At the r2SCAN level, C2 Cd1 Mg1 N4 in No. 166 (periodic 1/1 multilayer) shows an average lattice thermal conductivity at 300 K of 7.184 W/m·K, a κ_L perpendicular to c at 300 K of 7.294 W/m·K and a Tr(κ_L)/3 at 300 K with zero isotopic mass variance of 7.267 W/m·K. According to HSE06, Cu2 P2 Y1 in No. 164 (remark: doubtful: it includes the strain energy of another functional's geometry) has a heat of formation of -0.8 eV per atom. At the r2SCAN level, Cu2 In1 O4 Sc1 in No. 12 (remark: without LO-TO splitting) shows a highest-frequency Γ mode without LO–TO splitting of 687 1/cm. At the PBEsol level, Ge5 Sn3 in No. 8 (+3% biaxial strain parallel to (001), zero out-of-plane strain) shows a theoretical electronic band gap of 0.0 eV. At the HSE06 level, O5 Sr2 W1 in No. 15 shows a theoretical electronic band gap of 3.8 eV. Experiment gives O5 Sr2 W1 (Pna21) a band gap of 4.0 eV (powder, UV-vis diffuse reflectance). At the HSE06 level, PtTe in R3m shows a density of states within about 0.2 eV of the Fermi energy of 0.357 states/eV per atom. At the r2SCAN level, low-pressure Mg3BN3 (-0.75% (0001) biaxial strain) shows a lowest zone-center optical phonon frequency (negative if imaginary) of 53.23 1/cm. According to vdW-DF-cx, chalcopyrite CuBSe2 (-4.5% (100) biaxial strain) has an E_strain of 30.17 meV atom⁻¹ and a mean biaxial stress (tension positive) of -6.211 GPa.